DFT results

trigonal Hg8S7Se [P3m1] | PET-OMAD-S (machine-learned potential) | G_VRH 13.38 GPa | polycrystalline Young's modulus (Hill) 37.20 GPa | C11 75.68 GPa | C12 51.60 GPa | C13 41.89 GPa | C33 88.05 GPa
W3C [Pnma], -1.6% biaxial strain in the (010) plane | MACE-MPA-0 (machine-learned potential) | strain-induced change in total energy 8.435 meV per atom | average in-plane normal stress (+ tensile, − compressive) -6.032 GPa
SnSb2S2Te2 [R3m], -1.2% biaxial strain in the (0001) plane | rev-vdW-DF2 | strain-induced change in total energy 2.017 meV per atom | average in-plane normal stress (+ tensile, − compressive) -0.948 GPa
HfMoN [P3m1], on the lattice of HfMoC | DFT-PBE | electronic density of states near the Fermi level (within about 0.2 eV) 0.347 states/eV per atom | avg. Fermi velocity v_F 5.549 10⁵ m/s
tetragonal CuAl2 [I4/mmm], +2.4% biaxial (001) strain at constant perpendicular cell length | DFT-PBEsol | electronic density of states near the Fermi level (within about 0.2 eV) 0.366 states/eV per atom | avg. Fermi velocity v_F 11.37 10⁵ m/s | strain-induced change in total energy 11.89 meV per atom | average in-plane normal stress (+ tensile, − compressive) 5.283 GPa
Co3NiSi8 [Pm-3m], +1% uniaxial strain along [110] | DFT-PBEsol | electronic density of states near the Fermi level (within about 0.4 eV) 0.294 states/eV per atom | strain-induced change in total energy 0.754 meV per atom | σ (uniaxial, tension positive) 2.018 GPa
trigonal Ta6CN2 [P312] | PET-OMAD-S (machine-learned potential) | bulk modulus 264 GPa
WMo3O12, sheet, +1% uniaxial strain in its plane, at right angles to a shortest lattice vector | HSEsol (remark: doubtful) | E_vac − E_VBM 9.08 eV
trigonal Ti2CrCN2 [P-3m1], (11-20) in-plane biaxial strain of -1.5% | DFT-PBEsol | relative change in the (11-20) interplanar spacing 0.881 %
monoclinic Ti2SiO6 [C2], ε_[001] = -2%, uniaxial | AM05 | cell volume per atom 17.6 Å^3/atom
tetragonal Al2PAs [P-4m2] | DFT-PBEsol | C13 60.23 GPa | C33 116.8 GPa | C44 55.03 GPa | Voigt-Reuss-Hill Poisson ratio ν_VRH 0.273 | calculated Vickers hardness (empirical relation) 6.411 GPa | longitudinal sound speed in the polycrystalline material 6.662 km s⁻¹
orthorhombic HfTiO4 [P2_12_12] | PET-OMat-S (machine-learned potential) | cell volume per atom 11.5 Å^3/atom
hexagonal MoReSe4 [P-6m2] | DFT-r2SCAN | electronic density of states near the Fermi level (within about 0.2 eV) 0.554 states/eV per atom
tetragonal HfMoC2 [P4/mmm], using the HfTiC2 cell parameters | DFT-PBEsol | mean nearest-neighbour distance 2.231 angstrom | average of the 6 shortest interatomic distances from the Mo site 2.236 angstrom
tetragonal LuVS4 [I4_1/amd], ε_[110] = -2%, uniaxial | PET-OMat-S+D3(BJ) (machine-learned potential) | cell volume per atom 22.5 Å^3/atom
RbCd4P3 [R-3m] | DFT (LDA) | ΔH_f -0.18 eV/atom
monoclinic InGaAlAs3 [Cm] | DFT-PBE | As-site bond distance averaged over the first neighbor shell 2.540 angstrom
orthorhombic BaCuF4 [Cmc2_1], ε_[100] = +2%, uniaxial | DFT-PBEsol | cell volume per atom 14.2 Å^3/atom [experimental value: unstrained BaCuF4 (Cmc21): volume 14.46 Å³/atom (diffraction)]
rhombohedral CdCoO2 [R-3m], (11-20) in-plane biaxial strain of -3.6% | DFT-HSE06 | magnetization M 0.75 Bohr magnetons per atom
rhombohedral Bi2RuScO6 [R3] | MACE-MPA-0 (machine-learned potential) | bulk modulus 96 GPa
Co2FeAl [Fm-3m] | WC | avg. Fermi velocity v_F 6.146 10⁵ m/s | maximum local spin moment 2.705 μ_B [experimental value: CoFe0.5Al0.5 (Pm-3m): ordered moment 2.68 μB (film, 10 nm, for Fe, 300 K, XMCD sum rules)]
orthorhombic CaF2 [Pmc2_1] | DFT (LDA) (remark: doubtful: it includes the strain energy of another functional's geometry) | ΔE relative to Pnma 177.8 meV per atom
tetradymite-type Sb2SeTe2, +3.6% [0001] uniaxial strain, lateral dimensions fixed | PBE+D3(BJ) (remark: without LO-TO splitting) | highest optical phonon frequency at Γ 180 cm-1 [experimental value: unstrained Sb2SeTe2 (rhombohedral tetradymite-type, R-3m): highest zone-centre phonon 168 cm⁻¹ (300 K, polarised micro-Raman)]
Mg4Zn3O7 [R-3m] | DFT-PBEsol | ΔH_f -2.21 eV/atom